{"formula": "AgNCO", "sg": "Cmcm", "lab value": "optical gap = 4.0 eV (optical)", "xc": "GLLB-SC", "calculated widest gap near the Fermi level [eV]": 3.394, "calculated gap between filled and empty levels [eV]": 3.394}
{"formula": "Nb4Si3", "sg": "I4/mmm", "xc": "optB88-vdW", "density of states within about 0.4 eV of the Fermi level [states/eV per atom]": 0.542}
{"formula": "Al2FeMn(100)", "sg": "I-4m2", "case": "5.4 Å thin film", "xc": "DFT (LDA)", "net magnetic moment [μB/atom]": 1.21}
{"formula": "Zr3O", "sg": "R-3c", "case": "H-on-O substitution, on 1 of 8 sublattice sites", "xc": "DFT-r2SCAN", "lattice constant a [Å]": 5.660, "lattice constant c [Å]": 15.58, "mean distance from the doped site to its 6 nearest neighbours [Å]": 2.305, "change in volume per atom [%]": 0.051}
{"formula": "CdMg2CaTe4", "sg": "I4/mmm", "xc": "DFT (LDA)", "remark": "doubtful: the gap is so narrow that the bands may be crossed or inverted", "calculated band gap [eV]": 0.04}
{"formula": "Ga2ScN3(110)", "sg": "Cmc21", "case": "9.7 Å thin film", "xc": "DFT (LDA)", "remark": "doubtful: it includes the strain energy of another functional's geometry", "surface energy [J/m2]": 1.69}
{"formula": "PdNi3B2", "sg": "Fmm2", "case": "(110) surface, 5.6 Å film", "xc": "vdW-DF", "remark": "doubtful: the cells may differ in a second way, such as a distortion that only some of them made, so their differences needn't come from the stated change", "density of states within about 0.2 eV of the Fermi level [states/eV per atom]": 0.667}
{"formula": "PbY2Te4(001)", "sg": "C2/m", "case": "20.4 Å thin film", "xc": "BEEF-vdW", "electron affinity [eV]": 5.06}
{"formula": "FeSc2SiGe", "sg": "C2/m", "xc": "DFT-HSE06", "volume [Å³/atom]": 16.3}
{"formula": "Mo3Ti(110)", "sg": "Fm-3m", "case": "4.4 Å thin film", "xc": "DFT-HSE06", "work function [eV]": 4.56}
{"formula": "MoSTe", "sg": "Pnma", "case": "N-on-S substitution, on 1 of 8 sublattice sites", "xc": "BEEF-vdW", "remark": "doubtful", "net spin moment of the cell [μB]": 0.336, "largest spin moment on one atom [μB]": 0.064}
{"formula": "In2S3", "sg": "I41/amd", "case": "Pb substituting for In (site 2 of 3), 1 in 16", "lab value": "undoped In2S3 (I41/amd): band gap = 2.12 eV (powder, optical characterisation)", "xc": "DFT-HSE06", "calculated widest gap near the Fermi level [eV]": 0.576, "calculated gap between filled and empty levels [eV]": 0.000}
{"formula": "Mn2La3N5(100)", "sg": "Immm", "case": "7.2 Å thin film", "xc": "DFT-r2SCAN", "remark": "not the ground state; doubtful", "work function [eV]": 2.67}
{"formula": "ordered PbSe0.25Te0.75", "sg": "Cmmm", "xc": "DFT-PBEsol", "shear modulus (Hill average) [GPa]": 27.96, "Young's modulus (Hill average) [GPa]": 70.00, "Poisson's ratio (Hill average)": 0.252, "longitudinal speed of sound in a polycrystal [km/s]": 3.176, "transverse speed of sound in a polycrystal [km/s]": 1.829, "elastic Debye temperature [K]": 190.4}
{"formula": "ZnAgPt2Sc4(11-20)", "sg": "R-3m", "case": "7.0 Å thin film", "xc": "DFT-r2SCAN", "mean distance to the nearest neighbour [Å]": 2.778, "distance between the film's outermost nuclei [Å]": 4.808, "shortest distance between two atoms [Å]": 2.640}
{"formula": "rock-salt CrN(001)", "sg": "Fm-3m", "case": "6.1 Å thin film", "xc": "DFT-r2SCAN", "remark": "not the ground state", "mean distance to the nearest neighbour [Å]": 2.086, "distance between the film's outermost nuclei [Å]": 4.184, "shortest distance between two atoms [Å]": 2.080}